Simulation summary

ordered In0.5Al0.5P [P3m1], +1.6% biaxial strain in the (0001) plane; DFT (PBEsol); volume 23 Å³ per atom
B2 VRu; TPSS; volume 13 Å³ per atom; vs experimental value: volume 13.50 Å³/atom (diffraction)
cubic BaF2 [Fm-3m]; DFT (PBEsol); volume 19 Å³ per atom; vs experimental value: volume 19.86 Å³/atom (diffraction)
calcite-type CdCO3; DFT (PBE); volume 12 Å³ per atom; vs experimental value: volume 11.39 Å³/atom (diffraction)
rutile GeO2, -1.2% biaxial strain in the (001) plane; DFT (PBEsol); volume 9 Å³ per atom; vs experimental value: unstrained GeO2 (P42/mnm): volume 9.23 Å³/atom (diffraction)
face-centered cubic Ag, at 5 GPa; EAM (force field); volume 16 Å³ per atom; vs experimental value: Ag (Fm-3m) at ambient pressure: volume 17.06 Å³/atom (diffraction)
LiAg2Al [Fm-3m]; DFT (PBEsol); volume 15 Å³ per atom; vs experimental value: volume 15.74 Å³/atom (diffraction)
La4O4SeS [C2/m]; DFT (PBE); volume 20 Å³ per atom